First-principles data

Sr11Co2Si10 (C2/m) was studied in PBE, where its cell volume per atom equals 26.5 A^3/atom.

Within PBEsol, Pb3Ti2SnO9 (Cm) (sheared by +4.5% between the [001] and [010] axes) is found to have a reciprocal of the direction-averaged inverse hole effective mass of 0.536 m₀, a total energy per atom referenced to zero strain of 5.134 meV/atom and a τ of 2.545 GPa.

Within PBE, MnGe3S2Se2 (Imm2) (biaxial ε_∥ = -3%, (001) plane) is found to have an a-axis lattice constant of 5.326 Å, a b-axis length of 5.359 Å, a c lattice constant of 11.09 Å, a density ρ of 5.191 g/cm³, a mean NN distance of 2.593 Å and a shortest center-to-vertex distance in the Mn coordination polyhedron of 2.494 Å.

Within PBE, NbMoV2O8 (Pmmm) is found to have a formation enthalpy of -2.28 eV/atom.

A sheet of GeO was studied in LDA, where its computed band-gap energy equals 2.02 eV.

Within PBE, V2S5 (vanadium(V) sulfide) (I4/mmm) is found to have a cell volume per atom of 29.5 A^3/atom.

ordered CdS0.5Te0.25Se0.25 (P-4m2) was studied in PET-OMat-S (machine-learned potential), where its formation enthalpy equals -0.57 eV/atom.

ordered Mg0.75Zn0.25O (Pm-3m) (+2.4% strain applied along the [111] axis) was studied in HSE06@PBE, where its computed band-gap energy equals 4.08 eV.

CaMg2Bi2 (P-3m1) (biaxial ε_∥ = +1%, (0001) plane) was studied in PBEsol, where its reciprocal of the direction-averaged inverse hole effective mass equals 0.077 m₀, its total energy per atom referenced to zero strain equals 1.475 meV/atom and its average in-plane stress (σ_xx + σ_yy)/2 (tensile > 0) equals 0.811 GPa. As measured, unstrained CaMg2Bi2 (P-3m1) has a hole mass of 0.46 m_e (single crystal, density-of-states mass from room-temperature Seebeck and Hall data).

Within PET-MAD-S 1.6 (machine-learned potential), ordered Mg0.5Hg0.5Te (Fd-3m) is found to have a cell volume per atom of 27.8 A^3/atom.

Cr2Te3 (R-3) was studied in r2SCAN (remark: doubtful: it includes the strain energy of another functional's geometry), where its formation enthalpy equals -0.46 eV/atom.

Within GFN1-xTB (tight binding), NiAs-type AlAs (P63/mmc) (remark: doubtful: it relaxed to a cell whose proportions differ from the given one's by over 8%) is found to have an incompressibility of 85 GPa. Experiment gives AlAs (P63/mmc) a bulk modulus of 73 GPa (NiAs type, high-pressure phase, extrapolated to zero pressure, EDXD).

Within PET-OMAD-S (machine-learned potential), ordered Hf0.25Ti0.75 (P4/mmm) (sheared by +4.5% between the [110] and [001] axes) is found to have a total energy per atom referenced to zero strain of 5.146 meV/atom and a τ of 2.072 GPa.

Within PBEsol, InAl2N3 (Cc) (biaxial ε_∥ = -0.75%, (010) plane) is found to have a reciprocal of the direction-averaged inverse hole effective mass of 0.726 m₀, a total energy per atom referenced to zero strain of 1.457 meV/atom and an average in-plane stress (σ_xx + σ_yy)/2 (tensile > 0) of -2.491 GPa.

Within AM05, ordered Sn0.2Si0.8 (C2) is found to have a computed band-gap energy of 0.46 eV.

ordered Mg0.1Cd0.1Zn0.8O (P3m1) (+2% strain applied along the [1-100] axis) was studied in PBEsol, where its computed band-gap energy equals 0.23 eV.

Cd2AsI (R3m) was studied in LDA, where its G_H equals 8.39 GPa, its Young's modulus (Voigt–Reuss–Hill average) equals 23.08 GPa, its elastic constant C33 equals 38.22 GPa and its elastic constant C44 equals 3.03 GPa.

Within EAM (force field), TaCo2Al (P4/mmm) (remark: doubtful: it relaxed to a cell whose proportions differ from the given one's by over 8%; without LO-TO splitting) is found to have a maximum zone-center phonon frequency (no LO-TO splitting) of 284 cm⁻¹.

Tl2PbSnI6 (P4/mmm) was studied in PET-MAD-S 1.6 (machine-learned potential), where its lowest optical phonon frequency at Γ (imaginary shown as negative) equals -38.62 cm⁻¹.

VMo3STe7 (P3m1) was studied in rev-vdW-DF2, where its formation enthalpy equals -0.33 eV/atom.

Within MS2, Ti2NBr (Pmm2) (biaxial ε_∥ = +1.5%, (001) plane) is found to have a computed band-gap energy of 0.00 eV.

Within PBE+rVV10L, As2S3 (diarsenic trisulfide) (C2/m) (at the lattice parameters of As2Se3) is found to have an average electron effective mass of 0.20 m₀.

ordered Ba0.5Ca0.5SnO3 (P4/mmm) was studied in PBEsol, where its average electron effective mass equals 0.19 m₀.

Within PBEsol, K2CdSe2O6 (R-3m) (biaxial ε_∥ = -0.5%, (0001) plane) is found to have a total energy per atom referenced to zero strain of 0.324 meV/atom and an average in-plane stress (σ_xx + σ_yy)/2 (tensile > 0) of -0.659 GPa.

Within r2SCAN, MgMnSe2 (P-4m2) (at a pressure of 1.5 GPa) is found to have a net magnetization of 0.00 Bohr magnetons per atom.

Ge2SiC (P-4m2) (biaxial ε_∥ = -2%, (100) plane) was studied in PBEsol, where its cell volume per atom equals 16.0 A^3/atom.

umangite (Cu3Se2) was studied in LAK, where its density of states within about 0.2 eV of the Fermi energy equals 0.856 states/eV per atom.

In2TeS (Fmmm) (+0.8% biaxial strain in the (001) plane) was studied in r2SCAN, where its largest Te–ligand distance in the first coordination shell equals 2.825 Å and its strain along the (001) plane normal equals -0.605 %.

BaSrHfSnO6 (P42/mmc) was studied in PBEsol, where its G_H equals 98.80 GPa, its Young's modulus (Voigt–Reuss–Hill average) equals 246.7 GPa, its elastic constant C11 equals 293.3 GPa, its elastic constant C12 equals 116.8 GPa and its elastic constant C13 equals 83.21 GPa.

Within PBE+D3, In2GaP3 (Cm) (Cm order) (remark: doubtful: it includes the strain energy of another functional's geometry) is found to have an energy relative to the ordered Imm2 structure of 5.698 meV/atom.

V3O2F4 (Pmn21) was studied in RPBE, where its net magnetization equals 0.78 Bohr magnetons per atom.

A 2D sheet of MoSSe was studied in PBEsol (remark: doubtful), where its electron affinity equals 3.61 eV.